First-principles data

B1 Se2 Ta2, P_Se defect in a sheet, 1 out of 14 / HSE06 (remark: doubtful) / E_vac − E_F 5.3 eV
(010)-oriented monoclinic Bi1 Pd4 Pt1 surface (space group #12), slab thickness = 8.5 Å / rev-vdW-DF2 / E_vac − E_F 4.9 eV
(001)-oriented triclinic Co1 Cu5 Pt4 surface (space group #2), slab thickness = 11.3 Å / r2SCAN / E_vac − E_F 5.0 eV
(10-11)-oriented Y2C electride surface (space group #166), slab thickness = 15.2 Å / PBEsol / E_vac − E_F 2.7 eV [observed: Y2C (R-3m): work function = 2.9 eV (polycrystal, photoelectron spectroscopy)]
BaRuCoO5 (space group C2/c), (110) surface, 10.4 Å film / PBEsol (remark: doubtful) / E_vac − E_F 3.8 eV
(100)-oriented orthorhombic Ag1 Au2 surface (space group #62), slab thickness = 11.6 Å / HISS (remark: doubtful: the k-mesh, or the interpolation on it, may be too coarse) / E_vac − E_F 4.6 eV
(010)-oriented monoclinic Au2 La2 Ni1 surface (space group #12), slab thickness = 4.0 Å / AM05 / E_vac − E_F 1.7 eV
(110)-oriented tetragonal Al1 Si1 Y1 surface (space group #109), slab thickness = 4.3 Å / r2SCAN+SOC / E_vac − E_F 3.8 eV